Simulation summary

[DFT (LDA)] Mg2Sb (Fm-3m): calculated band gap = 0.00 eV
[DFT-PBEsol] Mg2SSe (P3m1, No. 156): density = 2.730 g/cm³, mean distance to the nearest neighbour = 2.487 Å, lattice constant a = 4.099 Å, lattice constant c = 20.02 Å, mean distance from the Mg site to its 4 nearest neighbours = 2.509 Å
[optB88-vdW] Hf2ScNaO6 (I-42m, No. 121), 4 GPa: hole mass (harmonic mean over directions) = 1.264 m_e
[DFT-PBEsol] GaYN2 (P3m1, No. 156) (remark: doubtful: it includes the strain energy of another functional's geometry): formation energy = -0.90 eV/atom
[DFT (r2SCAN)] Ti3ZrSi4 (Cmc2_1, No. 36), (100)-plane biaxial strain: -3%: longest distance from Zr to its first shell of neighbours = 2.769 Å, strain normal to the (100) plane = 2.135 %
[DFT-PBEsol] AgCd (Pm-3m, No. 221): density = 10.12 g/cm³, mean distance to the nearest neighbour = 2.864 Å, lattice constant a = 3.307 Å, mean distance from the Cd site to its 8 nearest neighbours = 2.864 Å [experimental value: a = 3.34 Å (CsCl type (B2))]
[DFT-PBEsol] Ti3Sr2BaO9 (P-3m1, No. 164), (0001)-plane biaxial strain: +0.75%: calculated band gap = 1.74 eV
[MACE-MPA-0 (machine-learned potential)] AlGa3O6 (R3, No. 146): volume = 9.6 Å³/atom
[RPBE] NiMnP (P-62m, No. 189), (0001)-plane biaxial strain: -1.5%: density of states within about 0.2 eV of the Fermi level = 0.526 states/eV per atom, spin polarisation near the Fermi level = -58.61 %, largest spin moment on one atom = 2.219 μB
[DFT-PBEsol] AuAgPb3 (C2), -1.5% uniaxial strain along [001]: density of states within about 0.2 eV of the Fermi level = 0.426 states/eV per atom, energy relative to the unstrained cell = 0.227 meV/atom, uniaxial stress, positive in tension = -0.193 GPa
[PET-MAD-S 1.6 (machine-learned potential)] CaLi2SiO4 (I-42m, No. 121), 10 GPa: volume = 9.4 Å³/atom [experimental value: CaLi2SiO4 (I-42m) at ambient pressure: volume 10.33 Å³/atom (diffraction)]
[r2SCAN+D4] Al7GaN8 (Pmm2, No. 25): volume = 10.5 Å³/atom